Calculated properties

Formula, Space group, Case, Method, Remark, Theoretical E_gap [eV], experimental value
Co₂MnAl₄, I4mm, -, hybrid DFT (HSE06), not the ground state; doubtful, 0.0, -
ordered Ga₂S₀.₅Se₀.₅Te₂, R3m, lattice fixed to that of Sb₄SSeTe₄, hybrid DFT (HSE06), -, 0.0, -
Hf₃ZrCN₂, R3m, +1.5% axial strain in the [11-20] direction, DFT (r2SCAN), -, 0.0, -
MgLaCo₂Sb₂, P-3m1, -, hybrid DFT (HSE06), -, 0.0, -
CH₃SiNO, Pnma, -, r2SCAN+D4, -, 6.2, -
Hg₃SeTe₂, I-4m2, pressure: 2 GPa, B3LYP, -, 0.3, -
PtV₂S₆, C2/m, -, HSE12, -, 0.0, -
La₂Mo₄O₁₅, P2₁/c, biaxially strained by +0.5% in the (001) plane, hybrid DFT (HSE06), -, 4.7, -
C₂H₁₂F₆N₆Ti, C2/m, -, r2SCAN+D3(BJ), -, 3.2, -
p-chloranil (C₆Cl₄O₂), -, biaxially strained by +0.75% in the (001) plane, HSE06+D3, -, 2.6, -
Hf4BP3, Pm-3m, at 1.5 GPa, hybrid DFT (HSE06), -, 0.0, -
ordered Pd₂AgMg₀.₅Zn₀.₅, P4/mmm, -, hybrid DFT (HSE06), -, 0.0, -
LaCo2B2, I4/mmm, +3% uniaxial strain along [001], LAK, -, 0.0, "unstrained LaCo2B2 (I4/mmm): band gap = 0 eV (metallic, no gap)"
BaPdO₃, P6₃/mmc, -, PBE0+SOC, -, 3.9, -
Mg₂In₂S₃Te₂, P-3m1, -, HSE12, -, 2.3, -
PuSb, P63/mmc, -, DFT (r2SCAN), -, 0.0, -